According to DFT-r2SCAN, Fe2 O5 Sr2 in No. 139 has a mean atomic volume of 13.2 Å³/atom. Measurements on Fe2 O5 Sr2 (Ima2) find a volume of 13.57 Å³/atom (diffraction). At the DFT-r2SCAN level, Re1 Sb4 Ta4 in No. 87 shows a mean atomic volume of 21.6 Å³/atom. According to DFT-r2SCAN, CsBa3Ge24 in Fm-3m has a mean atomic volume of 25.5 Å³/atom. At the DFT-r2SCAN level, LiCo3B2 in P6/mmm shows a mean atomic volume of 10.0 Å³/atom. According to r²SCAN+U, Fe2 Mn1 O6 Tc1 in No. 146 has a mean atomic volume of 10.7 Å³/atom. At the DFT-r2SCAN level, Ba3CaSe4 in P-3m1 shows a mean atomic volume of 34.3 Å³/atom. According to DFT-r2SCAN, Bi1 Sn1 Y2 Zn1 in No. 194 has a mean atomic volume of 26.5 Å³/atom. At the DFT-r2SCAN level, CsPtSb in P-6m2 shows a mean atomic volume of 34.9 Å³/atom. According to r²SCAN0, cubic perovskite CsSrCl3 has a mean atomic volume of 36.3 Å³/atom. At the DFT-r2SCAN level, Cu1 In1 Rh2 in No. 225 shows a mean atomic volume of 14.6 Å³/atom. At the r²SCAN+rVV10 level, Fe1 Li1 S3 Sc1 in No. 36 shows a mean atomic volume of 19.1 Å³/atom. At the DFT-r2SCAN level, Bi1 Na1 O6 V2 in No. 107 shows a mean atomic volume of 12.8 Å³/atom. At the r²SCAN+rVV10 level, Cr1 Cs1 Te1 in No. 129 shows a mean atomic volume of 33.3 Å³/atom. At the DFT-r2SCAN level, Ca2 Nb1 O4 in No. 65 shows a mean atomic volume of 14.7 Å³/atom. At the DFT-PBE level, YFeNi in P4/nmm shows a mean atomic volume of 17.8 Å³/atom. At the DFT-r2SCAN level, Sr2CaAl3Si3 in P-62m shows a mean atomic volume of 24.1 Å³/atom. According to DFT-r2SCAN, Ca1 O8 Ta2 Th1 in No. 3 has a mean atomic volume of 13.0 Å³/atom. According to r²SCAN+U, Cr1 O3 V1 in No. 62 has a mean atomic volume of 9.6 Å³/atom. According to HSE06+D3, Au1 Bi1 O1 Se1 in No. 67 has a mean atomic volume of 18.6 Å³/atom. At the DFT-r2SCAN level, Ti2Ta5Ga3C4 in P63/mmc shows a mean atomic volume of 13.6 Å³/atom. According to DFT-r2SCAN, Nb4Al4Si2C9 in P-3m1 has a mean atomic volume of 11.1 Å³/atom. At the r²SCAN+rVV10 level, Ni2 Ta1 Te3 in No. 11 shows a mean atomic volume of 22.8 Å³/atom. According to DFT-r2SCAN, Fe1 Li2 O4 Pd1 in No. 10 has a mean atomic volume of 9.5 Å³/atom. At the DFT-r2SCAN level, Hf1 K2 O3 in No. 193 shows a mean atomic volume of 15.1 Å³/atom. At the DFT-r2SCAN level, Cu2 Ni1 O4 in No. 160 shows a mean atomic volume of 9.8 Å³/atom. According to DFT-r2SCAN, Ag2 Ba1 Se4 Ti1 in No. 23 has a mean atomic volume of 27.2 Å³/atom. At the DFT-r2SCAN level, B1 N2 U2 in No. 63 shows a mean atomic volume of 13.1 Å³/atom. At the DFT-r2SCAN level, Al2 Au1 Pd4 Y1 in No. 139 shows a mean atomic volume of 16.1 Å³/atom. According to r²SCAN+rVV10, O50 Pb29 in No. 12 has a mean atomic volume of 16.5 Å³/atom. According to DFT-r2SCAN, geikielite (MgTiO3) has a mean atomic volume of 10.2 Å³/atom. In experiments on MgTiO3 (R-3), the volume is 10.25 Å³/atom (diffraction). According to DFT-PBE, Ca2 Pb1 in No. 62 has a mean atomic volume of 33.1 Å³/atom. According to r²SCAN+U, pyroxene SrCoGe2O6 has a mean atomic volume of 12.6 Å³/atom.